First-principles data

Cd1 O3 Sn1 [P2<sub>1</sub>/m], -1.5% [010] uniaxial strain
functional: r²SCAN+D3(BJ)
remark: without LO-TO splitting
highest-frequency Γ mode without LO–TO splitting: 692 cm^-1

Hf4 O1 [Pm-3m]
functional: MACE-MPA-0 (machine-learned potential)
remark: without LO-TO splitting
highest-frequency Γ mode without LO–TO splitting: 367 cm^-1

Hg1 Sc2 Se4 [P-42m], at the lattice parameters of HgGa<sub>2</sub>Se<sub>4</sub>
functional: PET-OMat-S (machine-learned potential)
remark: without LO-TO splitting
highest-frequency Γ mode without LO–TO splitting: 304 cm^-1

Cl6 In1 Sc1 Tl2 [R3], -3% [1-100] uniaxial strain
functional: PBEsol
remark: without LO-TO splitting
highest-frequency Γ mode without LO–TO splitting: 270 cm^-1

Hg1 Mg1 Te2 [I-42d]
functional: PET-OMAD-S (machine-learned potential)
remark: without LO-TO splitting
highest-frequency Γ mode without LO–TO splitting: 246 cm^-1

Al2 Ga1 Mo1 Sc2 [C2/m], [010], [100] shear strain component = +1.8%
functional: PET-OMAD-S (machine-learned potential)
remark: without LO-TO splitting
highest-frequency Γ mode without LO–TO splitting: 422 cm^-1

Hf3 S8 Sr2 [C2/m], at p = 4 GPa
functional: r2SCAN
remark: without LO-TO splitting
highest-frequency Γ mode without LO–TO splitting: 379 cm^-1

1T-SnSe2 [P-3m1], +4.5% shear strain between [11-20] and [1-100]
functional: PET-OMat-S+D3(BJ) (machine-learned potential)
remark: without LO-TO splitting
highest-frequency Γ mode without LO–TO splitting: 244 cm^-1

Pb3S2Se [I4/mmm]
functional: MACE-MPA-0 (machine-learned potential)
remark: without LO-TO splitting
highest-frequency Γ mode without LO–TO splitting: 187 cm^-1

Hf2 S3 Se3 V1 [R3]
functional: rVV10
remark: without LO-TO splitting
highest-frequency Γ mode without LO–TO splitting: 306 cm^-1

CaO2 [Cmcm], on the lattice of SrO2
functional: PET-OMat-S (machine-learned potential)
remark: without LO-TO splitting
highest-frequency Γ mode without LO–TO splitting: 825 cm^-1

Mg2 S1 Se1 [R-3m]
functional: PET-OMAD-S (machine-learned potential)
remark: without LO-TO splitting
highest-frequency Γ mode without LO–TO splitting: 338 cm^-1

Be2CdHgSe4 [I-4]
functional: r2SCAN
remark: without LO-TO splitting
highest-frequency Γ mode without LO–TO splitting: 487 cm^-1

CdBiSbF8 [Cm]
functional: HSE06+D3(BJ)
remark: without LO-TO splitting
highest-frequency Γ mode without LO–TO splitting: 550 cm^-1

C1 Fe2 Ga2 Y1 [P4/mmm], (001) in-plane biaxial strain of +1.5%
functional: r2SCAN
remark: without LO-TO splitting
highest-frequency Γ mode without LO–TO splitting: 473 cm^-1

B2 CoGa [Pm-3m], [001], [110] shear strain component = +2.25%
functional: AM05
remark: without LO-TO splitting
highest-frequency Γ mode without LO–TO splitting: 264 cm^-1

ScMoV4 [F-43m], on the lattice of ScMoCr4
functional: PBEsol
remark: without LO-TO splitting
highest-frequency Γ mode without LO–TO splitting: 403 cm^-1

Pb2 S1 Se3 Sn2 [Pmm2], uniaxial strain ∥ [010]: +1.5%, transverse dimensions constant
functional: PBEsol
remark: without LO-TO splitting
highest-frequency Γ mode without LO–TO splitting: 181 cm^-1

Ga2 S2 Te1 [I4<sub>1</sub>md], +1.5% biaxial (110) strain at constant perpendicular cell length
functional: r2SCAN
remark: without LO-TO splitting
highest-frequency Γ mode without LO–TO splitting: 375 cm^-1

TaAu [P4/mmm]
functional: PBEsol
remark: without LO-TO splitting
highest-frequency Γ mode without LO–TO splitting: 152 cm^-1

Au4 Pd1 Sc1 [C2/m]
functional: PBEsol
remark: without LO-TO splitting
highest-frequency Γ mode without LO–TO splitting: 215 cm^-1

Ba1 O3 Sn1 [R-3c]
functional: PBEsol
remark: without LO-TO splitting
highest-frequency Γ mode without LO–TO splitting: 740 cm^-1
expt.: Ba1 O3 Sn1 (cubic perovskite, Pm-3m): highest zone-centre phonon 723 cm⁻¹ (single crystal, LO3 mode, flux-grown, far-IR spectroscopy)

Li2Sc2Se3Te [C2]
functional: PET-MAD-S 1.6 (machine-learned potential)
remark: without LO-TO splitting
highest-frequency Γ mode without LO–TO splitting: 311 cm^-1

Pb3 Pt4 Si1 Ti4 [Pmm2]
functional: PBEsol
remark: without LO-TO splitting
highest-frequency Γ mode without LO–TO splitting: 324 cm^-1

Co2Al2Si [P-3m1], -2% uniaxial strain along [0001]
functional: HSE06
remark: without LO-TO splitting
highest-frequency Γ mode without LO–TO splitting: 416 cm^-1

Ga1 La1 Ni1 Zn1 [R3m]
functional: PET-OMat-S (machine-learned potential)
remark: without LO-TO splitting
highest-frequency Γ mode without LO–TO splitting: 199 cm^-1

As1 Br1 O1 [P4/nmm]
functional: SevenNet-0+D3(BJ) (machine-learned potential)
remark: without LO-TO splitting
highest-frequency Γ mode without LO–TO splitting: 490 cm^-1

Co5 Pt1 [Cmmm]
functional: PET-OMat-S (machine-learned potential)
remark: without LO-TO splitting
highest-frequency Γ mode without LO–TO splitting: 252 cm^-1

tetragonal LaVO<sub>4</sub>, at p = 4.5 GPa
functional: r2SCAN
remark: without LO-TO splitting
highest-frequency Γ mode without LO–TO splitting: 910 cm^-1
expt.: LaVO4 (P21/c) at ambient pressure: highest zone-centre phonon 882 cm⁻¹ (single crystal, polarized Raman)

AlB2-type HfB<sub>2</sub>, (10-10) in-plane biaxial strain of +0.75%
functional: PBEsol
remark: without LO-TO splitting
highest-frequency Γ mode without LO–TO splitting: 830 cm^-1

Al1 Mn1 Si1 [I4mm]
functional: LDA
remark: without LO-TO splitting
highest-frequency Γ mode without LO–TO splitting: 510 cm^-1

Hf1 Ni1 S4 Zr1 [Cm], +2% biaxial (001) strain at constant perpendicular cell length
functional: PET-OMat-S+D3(BJ) (machine-learned potential)
remark: without LO-TO splitting
highest-frequency Γ mode without LO–TO splitting: 378 cm^-1